DFT-r2SCAN predicts that K2TeOF4 in Cmcm (at 20 GPa) has a length of lattice vector a of 5.932 angstrom, a unit-cell edge length b of 11.32 angstrom, a c of 5.966 angstrom, a crystal density of 4.935 g cm⁻³, an average distance from each atom to its closest neighbor of 2.076 angstrom and a min. F–1NN distance of 2.020 angstrom. Experimentally, K2TeOF4 (Cmcm) has a = 6.3, b = 13.989, c = 6.517 Å (diffraction, on the paper's own axes).
DFT-PBEsol predicts that BaSrHf2O6 in P4/mmm (+2% uniaxial strain along [001]) has a volume per atom of 14.3 Å³/atom.
DFT-PBE gives ordered In0.25Sc0.5Al0.25N in P2/m, #10 an average nearest-neighbor distance at the 6-coordinate In site of 2.278 angstrom.
DFT-r2SCAN gives K3PdNiO4 in Cmcm, #63 a maximum local spin moment of 0.610 Bohr magnetons.
B3LYP gives InCl in I4/mmm, #139 a theoretical band-gap energy of 2.74 eV.
DFT-PBE gives CsPb4As3 in P4/mmm, #123 (keeping the CsHg4As3 lattice) a DOS within ~0.2 eV of EF of 0.624 states/eV per atom.
DFT-PBE predicts that LiCoF4 in P21/c, #14 (uniaxial strain ∥ [010]: +1%) has a theoretical band-gap energy of 0.37 eV.
DFT-PBEsol predicts that marcasite-type FeSe2 in Pnnm has a bulk modulus K of 139 GPa. Experiment gives it a bulk modulus of 121.6 GPa (marcasite-type orthorhombic, single crystal, 300 K, single-crystal X-ray microdiffraction in diamond anvil cell).
PET-OMat-S (machine-learned potential) predicts that ordered Hf0.5Ti0.5C in R-3m, #166 ((0001) biaxial strain, ε = -2.25%) has a strain-induced change in total energy of 18.25 meV per atom and a ⟨σ∥⟩ (tension positive) of -11.97 GPa.
DFT-PBEsol predicts that LaNi2Si3 in P6/mmm, #191 has a theoretical band-gap energy of 0.00 eV.
DFT-PBE predicts that Cu2As2O7 in C2 (remark: not the ground state) has a min. As–1NN distance of 1.682 angstrom and a first-shell As bond distance (max.) of 1.766 angstrom.
DFT-PBEsol gives TiVCN in P3m1, #156 a ΔHf of -0.82 eV/atom.
PET-OMat-S (machine-learned potential) predicts that ordered Cd0.5Zn0.5O in P-4m2, #115 has a bulk modulus K of 108 GPa.
PET-OMAD-S (machine-learned potential) gives ordered Ge1.5Si1.5N4 in Imm2, #44 a volume per atom of 9.1 Å³/atom.
DFT-PBEsol predicts that Pb2HfRuO6 in P4/mmm, #123 (remark: doubtful) has a lowest zone-centre optic mode frequency (negative when imaginary) of -103.7 cm-1.
MACE-MPA-0 (machine-learned potential) gives TiSiC2 in P3m1, #156 a single-crystal elastic constant C44 of 50.28 GPa, a Poisson's ratio νH in the Hill approximation of 0.324, a vL (polycrystal) of 8.523 km/s, a S-wave velocity of the polycrystalline material of 4.351 km/s and a Debye temperature ΘD from the average sound velocity of 636.6 K.